Calculated properties

compound & symmetry & system & functional & remark & result & measured \\
\hline
CsSnI3 & Pnma & - & vdW-DF-cx & it relaxed far from the starting structure & formation energy -0.96 eV per atom & - \\
YCu2 & Imma & - & r²SCAN+D4 & - & elastic tensor component C$_{33}$ 126 GPa; elastic tensor component C$_{44}$ 12.6 GPa; elastic tensor component C$_{66}$ 12.6 GPa & - \\
Rb$_{2}$TeI$_{6}$ & Fm$\bar{3}$m, No. 225 & - & r²SCAN+D4 & - & volume 44.1 A^3/atom & - \\
Ba$_{3}$V$_{2}$O$_{8}$ & R$\bar{3}$m, No. 166 & - & GGA-PBE & without LO-TO splitting & highest-frequency Γ mode without LO–TO splitting 841 1/cm & - \\
NaCl & - & - & PBE0 & - & ε$_{∞}$ 2.37 & electronic permittivity = 2.25 (cubic) \\
PbFCl-type BiOBr & - & on the r2SCAN+rVV10 structure & QSGW with the vertex & - & calculated band-gap energy 3.70 eV & band gap = 2.7 eV (matlockite, approximate value) \\
argyrodite Ag$_{8}$GeS$_{6}$ & - & - & AM05 & it relaxed far from the starting structure & volume 19.5 A^3/atom & volume = 19.99 Å³/atom (diffraction) \\
K$_{2}$CrO$_{4}$ & Pnma, No. 62 & - & GGA-PBE & without LO-TO splitting & highest-frequency Γ mode without LO–TO splitting 930 1/cm & - \\
gamma-CuI & - & - & r²SCANh & - & bulk modulus B$_{0}$ 42 GPa & bulk modulus = 35.5 GPa \\
EuBiW$_{2}$O$_{9}$ & Pnma, No. 62 & - & r²SCAN & - & formation energy -2.38 eV per atom & - \\
Tl$_{3}$VS$_{4}$ & I$\bar{4}$3m, No. 217 & - & r²SCANh & - & cell length a 7.591 angstrom & a = 7.51 Å \\
antifluorite Mg$_{2}$Ge & Fm$\bar{3}$m, No. 225 & - & r²SCAN+rVV10 & - & cohesive energy per atom 2.91 eV per atom & - \\
K$_{2}$Zn(CN)$_{4}$ & Fd$\bar{3}$m, No. 227 & - & r²SCAN+D3 & - & bulk modulus B$_{0}$ 20 GPa & - \\
1T-TiTe$_{2}$ & P$\bar{3}$m1, No. 164 & - & r²SCAN+D4 & - & net magnetic moment μ 0.00 μ_B/atom & - \\
L10 PtHg & - & - & r²SCAN & - & volume 17.6 A^3/atom & volume = 16.88 Å³/atom (diffraction) \\
CsInTe$_{2}$ & C2/c, No. 15 & - & r²SCAN+D3 & - & calculated lowest direct bandgap 1.93 eV & - \\
hcp Tm & P6$_{3}$/mmc, No. 194 & - & revPBE+D3 & - & volume 29.2 A^3/atom & volume = 30.10 Å³/atom (diffraction) \\
Heusler Rh2CuSn & Fm-3m & - & BEEF-vdW & - & formation energy -0.35 eV per atom & - \\
Cs$_{2}$MgSn$_{3}$Se$_{8}$ & P2$_{1}$2$_{1}$2$_{1}$, No. 19 & - & optB86b-vdW & - & calculated band-gap energy 1.07 eV & band gap = 1.92 eV (orthorhombic) \\
α-SnSe & - & - & r²SCAN & - & ε$_{∞}$ 13.2 & electronic permittivity = 16 (single crystal, along c, 295 K, far-infrared reflectance) \\
CaO & - & - & optB88-vdW & - & shear modulus of a randomly oriented polycrystal 80.2 GPa; polycrystalline elastic modulus E 195 GPa; orientation-averaged Poisson's ratio 0.215; elastic tensor component C$_{11}$ 228 GPa; elastic tensor component C$_{12}$ 57.1 GPa; elastic tensor component C$_{13}$ 57.1 GPa & shear modulus = 81 GPa, Young's modulus = 200 GPa (ceramic), Poisson's ratio = 0.223 (rock salt, 273 K, Hill average of single-crystal constants, ultrasonic pulse), C11 = 224 GPa (cubic), C12 = 60 GPa (lime, single crystal, 298 K) \\
rocksalt YS & - & - & MS2 & - & volume 20.9 A^3/atom & volume = 20.65 Å³/atom (diffraction) \\
C15 ZrMo$_{2}$ & - & - & vdW-DF-cx & - & bulk modulus B$_{0}$ 202 GPa & bulk modulus = 200.4 GPa (C15, sample with 5% Mo second phase, 0.7% porosity, ultrasonic velocities) \\
matlockite-type BaClF & P4/nmm, No. 129 & - & BLYP & - & bulk modulus B$_{0}$ 38 GPa & bulk modulus = 44 GPa (single crystal, 298 K, ultrasonic pulse echo and Brillouin scattering) \\
Mg$_{4}$Nb$_{2}$O$_{9}$ & P$\bar{3}$c1, No. 165 & - & r²SCAN+rVV10 & - & volume 10.7 A^3/atom & volume = 10.79 Å³/atom (diffraction) \\
CoP$_{2}$ & P2$_{1}$/c, No. 14 & - & vdW-DF-cx & - & volume 12.8 A^3/atom & - \\
cubic SrCl$_{2}$ & - & - & revPBE+D3 & of the electrons alone, at long wavelengths & refractive index 1.70; optical anisotropy Δn 0.000 & refractive index = 1.6 \\
Ag & - & - & r²SCANh & - & θ$_{Debye}$ 214 K & Debye temperature = 215 K (fcc) \\
AlB2-type MnB$_{2}$ & - & - & GGA-PBEsol & in its own antiferromagnetic order & net magnetic moment μ 0.00 μ_B/atom & saturation moment per atom = 0.0833 μB (AlB2 type, bulk magnetic measurements) \\
ordered scheelite-type Bi$_{3}$FeMo$_{2}$O$_{12}$ & - & on the r2SCAN+rVV10 structure & HSE & on the structure from r²SCAN+rVV10 & ε$_{∞}$ 5.21 & - \\
MgNi$_{3}$C & Pm$\bar{3}$m, No. 221 & - & revTPSS & - & net magnetic moment μ 0.00 μ_B/atom & - \\
perovskite YTiO$_{3}$ & - & - & GGA-PBEsol & - & volume 11.3 A^3/atom & volume = 11.47 Å³/atom (127 K, diffraction) \\